Calculated properties

| Formula | Space group | Method | Remark | Calculated bandgap [eV] | observed |
|---|---|---|---|---|---|
| tetragonal ZrBa₂S₄ | P4₂/ncm | r2SCAN+rVV10 | - | 0.98 | - |
| ScVO | P4/nmm | r2SCAN meta-GGA | - | 0.00 | - |
| SrCa(O2)2 | C2 | r2SCANh | - | 4.71 | - |
| triclinic Nb₂LiO₅ | P1 | HSE06 hybrid DFT | - | 1.35 | - |
| PbTm2S4 | Pnma | HSE06 hybrid DFT | 4f levels left out | 3.12 | - |
| trigonal LaLi₃As₂ | P3̄m1 | G0W0 with spin-orbit coupling | - | 0.82 | - |
| Zr3Se4 | Cmmm | r2SCAN meta-GGA | - | 0.00 | - |
| CdAl4Sb4S | R3m | HSE06 hybrid DFT | - | 1.34 | - |
| orthorhombic ZrSc₂N₃ | Immm | r2SCAN+rVV10 | - | 0.00 | - |
| rhombohedral ZnLiF₃ | R3c | r2SCAN meta-GGA | - | 5.23 | - |
| tetragonal GaInAg₂S₄ | I4̄ | HSE06 hybrid DFT | - | 1.86 | - |
| monoclinic Sc₂OSe₂ | C2/m | HSE06 hybrid DFT | - | 1.96 | - |
| tetragonal ZnNa₂SiTe₄ | I4̄ | r2SCAN meta-GGA | - | 1.99 | - |
| anti-bixbyite Be₃N₂ | - | r2SCAN+rVV10 | - | 3.95 | Be3N2 (Ia-3): band gap = 3.8 eV (film, ellipsometry) |
| tetragonal Ta₂NaRbO₆ | P4/mmm | HSE06 hybrid DFT | - | 3.60 | - |
| 1T-ZrSe₂ | - | HSE06 hybrid DFT | - | 0.96 | optical gap = 1.2 eV (nominal composition, actually Se-deficient, optical measurements) |